DFT results

Measurements on CoGa (Pm-3m) find a volume of 11.92 Å³/atom (diffraction). Within WC, B2 CoGa in Pm-3m is found to have a volume of 11.7 Å³/atom.